First-principles data

Calculations on a (110) film of WSi2 (about 9 Å thick, with Nb for the outermost W) with DFT (LDA) yield a calculated band gap of 0.00 eV.

With DFT-r2SCAN, we obtain for the (100) surface of PtNiSi2 [Pmn21] (7.0 Å film) a calculated band gap of 0.00 eV.

With DFT (LDA), we obtain for a 2D form of Nb1 S2 Se2 Sn1 [Cm] (2L) a calculated band gap of 0.00 eV.

Calculations on the (100) surface of LaCoSi [P4/nmm] (4.0 Å film) with DFT-r2SCAN yield a calculated band gap of 0.39 eV.

With PBE+D3, we obtain for the (1 0 0) surface plane of C1 O4 Sn1 [I$\bar{4}$] (4.8 Å thick film) a calculated band gap of 1.85 eV.

Calculations on MgCdTe2 [R3m] with DFT (LDA) yield a calculated band gap of 1.06 eV.

Calculations on Al1 Ga7 P7 Sb1 [Cm] with DFT (LDA) yield a calculated band gap of 0.22 eV.

Calculations on B1 In2 P3 [Imm2] with DFT-PBEsol yield a calculated band gap of 0.18 eV.

Calculations on the (100) surface of CsRbO2 [Imm2] (6.3 Å film) with HSE06@PBE yield a calculated band gap of 2.15 eV.

With DFT (LDA), we obtain for Ag1 Au2 Sn1 [P$\bar{6}$m2] a calculated band gap of 0.00 eV.

Calculations on the (0001) surface plane of β-Si$_{3}$N$_{4}$ (7.3 Å thick film) with HSE06@PBE yield a calculated band gap of 3.26 eV. As measured, bulk Si3N4 (amorphous) has a band gap of 5.0 eV (approximate value).

With HSE06@PBE, we obtain for the (110) surface of CsBrF [I4/mmm] (12.1 Å film) a calculated band gap of 3.90 eV.

Calculations on the (1 1 1) surface plane of L12 Fe$_{3}$Ni (8.0 Å thick film) with DFT (LDA) yield a calculated band gap of 0.00 eV.

Calculations on the (1 1 1) surface plane of Cs2 I6 Zr1 [Fm$\bar{3}$m] (13.3 Å thick film) with HSE06@PBE yield a calculated band gap of 3.15 eV.

With DFT-PBEsol, we obtain for the (0001) surface plane of Ag [R$\bar{3}$m] (7.1 Å thick film) a calculated band gap of 0.00 eV. Experiment gives bulk Ag (Fm-3m) a band gap of 0 eV (a metal, no gap).

Calculations on a 2D form of 2H-PbI$_{2}$ (2L) with PBE0@PBE yield a calculated band gap of 3.83 eV. As measured, bulk PbI2 (P-3m1) has a band gap of 2.32 eV (298 K, direct).

With DFT-PBEsol, we obtain for β-GeTe (remark: doubtful) a calculated band gap of 0.19 eV. In the lab, GeTe (distorted rock salt, R3m) shows a band gap of 0.6 eV.

Calculations on a sheet of NbSe2 [P63/mmc] (1 layer) with r2SCAN+rVV10 yield a calculated band gap of 0.00 eV. In the lab, bulk NbSe2 (P63/mmc) shows a band gap of 0 eV (a metal, no gap).

Calculations on the (11$\bar{2}$0) surface plane of B1 Nb1 Si1 Zr1 [R3m] (6.8 Å thick film) with WC yield a calculated band gap of 0.00 eV.

Calculations on 3R-WS$_{2}$ with GW (G0W0 from PBE) yield a calculated band gap of 1.30 eV. Measurements on it find an optical gap of 2.07 eV (3R).

Calculations on Cd1 Hg1 Te2 [P3m1] with LAK yield a calculated band gap of 0.21 eV.

With PBE0@PBE, we obtain for Al3 B1 Ga2 N6 [P31m] a calculated band gap of 5.44 eV.

Calculations on the (0 1 0) surface plane of Pb2 S3 Sn1 [Immm] (8.8 Å thick film) with HSEsol yield a calculated band gap of 1.00 eV.

With PBE0, we obtain for AlSb [F-43m] a calculated band gap of 2.48 eV. As measured, it has a band gap of 1.6 eV (sphalerite, 298 K).